DFT results

| Crystal | Symmetry | Case | lab value | Functional | Remark | Total magnetic moment per atom [μB per atom] |
|---|---|---|---|---|---|---|
| Al₂Co₄GaMn | Pmmm, orthorhombic | - | - | r2SCAN meta-GGA | doubtful | 0.60 |
| FeNi₆Zr | P4/mmm, tetragonal | - | - | DFT (PBEsol) | - | 0.57 |
| Al₂GeMn | Cmcm, orthorhombic | ferromagnetic (100) sheets with alternating magnetization | - | r2SCAN meta-GGA | - | 0.00 |
| Co₄GePtSi₄V₂ | I4mm, tetragonal | - | - | r2SCAN meta-GGA | - | 0.26 |
| Cr₂MoTe₆ | C2/m, monoclinic | lattice parameters set to V₂MoTe₆ values | - | rVV10 | doubtful | 0.39 |
| MnO₄Zr | P2₁/c, monoclinic | at p = 1.5 GPa | - | AK13 | - | 0.00 |
| hexagonal Co₃N | - | -1% (112̄0) biaxial strain | - | DFT (PBEsol) | doubtful | 0.61 |
| MnB | Cmcm | - | saturation moment per atom = 0.77 μB (10 K, vibrating-sample magnetometry) | HSE06 hybrid DFT | - | 1.25 |